DFT results

Q: What does optB88-vdW give for CdZnS2 (P-4m2)?
A: The computed lowest direct bandgap is 1.216 eV.

Task: estimate the GGA-PBE result for zinc-blende InSb (F-43m) (+1% uniaxial strain along [001]).
Answer: mean atomic volume 36.6 Å^3/atom
When unstrained InSb (F-43m) is measured, the volume is 33.98 Å³/atom (diffraction).

Q: What does GGA-PBEsol give for monoclinic WO3 (P21/c, monoclinic) (remark: doubtful)?
A: The direction-averaged hole mass mh (harmonic mean) is 1.848 mₑ.

Q: What does DFT-LDA give for Ge2 La1 (P6/mmm, hexagonal)?
A: The softest optical mode frequency at q = 0 (negative if unstable) is 12.80 cm⁻¹.

Q: What does GGA-PBEsol give for cubic perovskite LaAlO3?
A: The softest optical mode frequency at q = 0 (negative if unstable) is 150.2 cm⁻¹.

Q: What does r²SCAN give for α-cristobalite SiO2 (P41212) (+2.25% shear strain between [110] and [001])?
A: The softest optical mode frequency at q = 0 (negative if unstable) is 46.51 cm⁻¹.

Task: estimate the r²SCAN result for Al2PAs (P-4m2).
Answer: D_calc 3.061 g/cc and ⟨dNN⟩ 2.402 Å

Task: estimate the GGA-PBE result for SnGe2SiO8 (Pmmm) (+0.75% biaxial strain in the (001) plane).
Answer: computed Eg 1.17 eV

Task: estimate the GGA-PBEsol result for ordered InP0.5As0.25Sb0.25 (Cm, monoclinic).
Answer: mean atomic volume 28.3 Å^3/atom

Q: What does GGA-PBEsol give for alpha-quartz GeO2 (P3221) (+1.5% uniaxial strain along [1-100], other dimensions held)?
A: The softest optical mode frequency at q = 0 (negative if unstable) is 112.4 cm⁻¹, the ε∞ (isotropic average) is 3.149 and the static refractive index n(0) averaged over directions is 1.774.
Experimentally, unstrained GeO2 (P42/mnm) has an electronic permittivity of 4.4 (along c). Experimentally, unstrained GeO2 (quartz, P3121) has a refractive index of 1.735.

Task: estimate the GGA-PBE result for ordered Ba0.5Ca0.5ZrO3 (Amm2, orthorhombic).
Answer: conduction-band effective mass 0.82 mₑ

Q: What does GGA-PBEsol give for Co1 Ru2 Ta1 (P4/mmm, tetragonal)?
A: The lattice parameter along the a axis is 3.772 Å, the lattice parameter c is 3.781 Å, the D_calc is 13.64 g/cc and the ⟨dNN⟩ is 2.667 Å.

Q: What does optB88-vdW give for Sr2HfZrO6 (Pmm2) (remark: doubtful)?
A: The mean atomic volume is 14.3 Å^3/atom.

Q: What does GGA-PBEsol give for BiNb2Ge2Sb (P4mm) (+1.6% biaxial strain in the (100) plane)?
A: The average DOS within approximately ±0.2 eV of the Fermi level is 0.303 states/eV per atom, the strain energy is 6.773 meV/atom and the avg. in-plane stress (+ = tension) is 3.484 GPa.

Q: What does PET-OMAD-S (machine-learned potential) give for AuAg2Sb2 (Aea2)?
A: The ΔEf is 0.13 eV per atom.

Task: estimate the PET-OMat-S (machine-learned potential) result for Pb1 Sn1 (F-43m, cubic).
Answer: bulk elastic modulus 30 GPa

Task: estimate the PET-OMAD-S+D3(BJ) (machine-learned potential) result for Al6 Ga1 N7 (R3m, rhombohedral) (+3% biaxial strain in the (0001) plane, other dimensions held).
Answer: strain energy 27.80 meV/atom and avg. in-plane stress (+ = tension) 13.39 GPa

Task: estimate the GGA-PBE result for Na2CO3 (C2/m) (+1.2% biaxial strain in the (100) plane).
Answer: longest Na bond length in the first coordination shell 2.759 Å and out-of-plane strain ε⊥ for the (100) orientation -0.770 %

Task: estimate the AM05 result for In (Im-3m).
Answer: average DOS within approximately ±0.2 eV of the Fermi level 0.448 states/eV per atom, average electron speed at the Fermi level 15.31 10⁵ m/s, C11 41.82 GPa, C12 43.17 GPa and C44 12.32 GPa

Task: estimate the GGA-PBEsol result for ordered InP0.5As0.5 (P-4m2, tetragonal).
Answer: D_calc 5.202 g/cc, ⟨dNN⟩ 2.577 Å, lattice parameter along the a axis 4.232 Å, lattice parameter c 5.981 Å and min. NN distance for In 2.562 Å

Q: What does PET-OMat-S (machine-learned potential) give for Ca1 Mn1 Pb2 (I4/mmm, tetragonal) (remark: not the ground state)?
A: The VRH shear modulus G is 8.11 GPa, the aggregate Young's modulus Y (VRH) is 22.47 GPa, the C11 is 65.23 GPa, the C12 is 29.64 GPa, the C13 is 19.86 GPa and the C33 is 38.43 GPa.

Task: estimate the MACE-MPA-0 (machine-learned potential) result for Ag1 Fe1 Ga2 (Amm2, orthorhombic) (remark: without LO-TO splitting).
Answer: highest Γ-point phonon frequency 230 cm⁻¹

Task: estimate the GGA-PBE result for a 2D sheet of Cl1 Sc1 Te1.
Answer: ionization energy 6.95 eV

Task: estimate the GLLB-SC result for Ca1 Mg2 Sb2 (P-3m1, trigonal) (-1.2% uniaxial strain along [1-100]).
Answer: direction-averaged hole mass mh (harmonic mean) 0.283 mₑ